DFT results

AuPd₂La in R3̄m, no. 166 was studied in HSE06, where its theoretical band gap equals 0.00 eV. Within r2SCAN, SrBiSbSnO₆ in R3, no. 146 (remark: doubtful) is found to have a hole mass (harmonic mean over directions) of 5.689 m_e. MgCaTe₂ in R3̄m, no. 166 (biaxial ε∥ = -2.4%, (0001) plane) was studied in HSE06+BSE, where its refractive index at 589 nm with excitons equals 3.106. Within M06-2X, elpasolite AlLiK₂H₆ is found to have a theoretical smallest direct gap of 6.461 eV. SnInLaY in F4̄3m, no. 216 (lattice parameters set to CaLaInSn values) was studied in LDA (VWN), where its density of states within about 0.2 eV of the Fermi level equals 0.852 states/eV per atom and its mean Fermi velocity equals 4.069 10⁵ m/s. Within LDA, CsKSe in R-3m is found to have a volume of 40.1 Å³/atom. Within r2SCAN+rVV10, Mo₂NbSe₂Te₄ in P3m1, no. 156 (-4.5% (0001) biaxial strain, out-of-plane dimension fixed) is found to have a density of states within about 0.2 eV of the Fermi level of 0.424 states/eV per atom, an energy relative to the unstrained cell of 57.00 meV/atom and a mean in-plane stress, positive in tension of -8.931 GPa. Ga₂Al₂Y in I4/mmm, no. 139 was studied in PBEsol, where its density of states within about 0.2 eV of the Fermi level equals 0.558 states/eV per atom, its Drude plasma energy (mean over directions) equals 5.860 eV, its Drude plasma energy (in the basal plane) equals 6.293 eV, its Drude plasma energy (along c) equals 4.880 eV, its resistivity times mean free path, ρλ (mean over directions) equals 10.54 10⁻¹⁶ Ω m² and its resistivity times mean free path, ρλ (in the basal plane) equals 9.805 10⁻¹⁶ Ω m². Within HSE06, AlCu₆Mo in P4/mmm, no. 123 is found to have a volume of 12.8 Å³/atom. Within r2SCAN, In₃Ni₂ZnMg₃ in P6̄2m, no. 189 is found to have an energy of formation of -0.09 eV/atom. Al₂GaN₃ in Imm2, no. 44 was studied in r2SCAN+D3(BJ)-ATM, where its volume equals 10.7 Å³/atom. Pb2SnBr6 in R-3m (at 4 GPa) was studied in rVV10, where its theoretical smallest direct gap equals 1.764 eV. tungsten trioxide in P4̄2₁m, no. 113 (biaxial ε∥ = -1.5%, (100) plane) was studied in HSE06 (remark: without LO-TO splitting), where its top optical phonon equals 1082 cm-1. Within r2SCAN, ZnAu₂Pt in I4̄m2, no. 119 is found to have a density of states within about 0.2 eV of the Fermi level of 0.231 states/eV per atom, a mean Fermi velocity of 11.21 10⁵ m/s, a Drude plasma energy (mean over directions) of 6.976 eV, a Drude plasma energy (in the basal plane) of 6.122 eV, a Drude plasma energy (along c) of 8.427 eV and a resistivity times mean free path, ρλ (mean over directions) of 11.54 10⁻¹⁶ Ω m². SnNi₈ in I4/mmm, no. 139 (biaxial ε∥ = +3%, (001) plane) was studied in HSE03 (remark: doubtful: the cell isn't fully relaxed), where its volume equals 12.4 Å³/atom. Within CHGNet 0.3.0 (machine-learned potential), EuMg₂As₂ in P3̄m1, no. 164 is found to have a lowest optical phonon at the zone centre (negative if imaginary) of 71.30 cm⁻¹. Within r2SCAN, AlBAsSb in Pmm2 (+0.5% biaxial strain in the (001) plane) is found to have a lowest optical phonon at the zone centre (negative if imaginary) of 89.38 cm⁻¹, a mean lattice thermal conductivity at 300 K of 48.73 W/(m K) and a mean lattice thermal conductivity at 300 K with a single isotope of each element of 50.91 W/(m K). Al₄Sc₅La in P4/mmm, no. 123 was studied in r2SCAN, where its volume equals 21.5 Å³/atom. Within vdW-DF3-opt2, GaAgPtPd in I4/mmm, no. 139 is found to have an energy of formation of -0.42 eV/atom. AgCs₂Cl in R3m, no. 160 was studied in MACE-MPA-0 (machine-learned potential), where its shear modulus (Hill average) equals 3.49 GPa, its Young's modulus (Hill average) equals 9.13 GPa, its elastic constant C11 equals 9.78 GPa, its elastic constant C12 equals 5.12 GPa, its elastic constant C13 equals 6.96 GPa and its elastic constant C33 equals 18.73 GPa. Al₅PBi₂Sb₂ in R3m, no. 160 was studied in MACE-MPA-0 (machine-learned potential) (remark: without LO-TO splitting), where its top optical phonon equals 383 cm-1. Within MS-B86bl, ordered Ge₀.₂₅Si₀.₇₅ in Cc, no. 9 (+3% [100] uniaxial strain) is found to have a density of states within about 0.2 eV of the Fermi level of 0.043 states/eV per atom. Mo₃W₂Ta in P4/mmm, no. 123 was studied in PBEsol (remark: without LO-TO splitting), where its top optical phonon equals 262 cm-1. TiBaN₂ in P4/nmm, no. 129 was studied in PET-OMat-S (machine-learned potential), where its energy of formation equals -1.32 eV/atom. MnPtCu2 in I4/mmm was studied in HSE06 (remark: without LO-TO splitting), where its top optical phonon equals 227 cm-1. Within vdW-DF3-opt2, SnZrTiSe₆ in R3, no. 146 is found to have a volume of 24.5 Å³/atom. SnCoSm₃ in Pm3̄m, no. 221 was studied in PET-OMat-S (machine-learned potential), where its lowest optical phonon at the zone centre (negative if imaginary) equals 48.32 cm⁻¹. Within r2SCAN, distrontium cuprate in Immm, no. 71 (uniaxially strained by +2% along [001], zero transverse strain) is found to have a lowest optical phonon at the zone centre (negative if imaginary) of 115.2 cm⁻¹. Cu₃AsS₄ in Pmn2₁, no. 31 (biaxial ε∥ = +0.5%, (100) plane) was studied in HSE12s, where its volume equals 18.7 Å³/atom. Experiment gives unstrained Cu3AsS4 (Pmn21) a volume of 18.37 Å³/atom (diffraction). CsRb3N6I2 in P4 was studied in HSE06, where its energy of formation equals -0.63 eV/atom. Within HSE06+D3(BJ), CuCl₃ in C2/m, no. 12 (-1.2% [001] uniaxial strain) is found to have a net moment of 0.00 μB/atom. ordered In₀.₂₅Ga₀.₇₅N in P4̄m2, no. 115 was studied in OFR2, where its volume equals 12.3 Å³/atom.